## AuAgS4 (P2/c, monoclinic), +2% (001) biaxial strain
DFT (PBEsol) results
cell volume per atom: 20.2 Å3/atom

## Sc4CSeS2 (Imma, orthorhombic), Imma chemical order, 46% hetero-pairs
PET-OMAD-S (machine-learned potential) results
cell volume per atom: 16.6 Å3/atom

## ErPS4 (I41/amd)
MACE-MPA-0 (machine-learned potential) results
cell volume per atom: 23.6 Å3/atom
experiment: ErPS4 (I41/acd): volume 22.22 Å³/atom (diffraction)

## Cu2SnZnO4 (P2/m, monoclinic), at a pressure of 16 GPa
DFT (PBEsol) results
cell volume per atom: 11.2 Å3/atom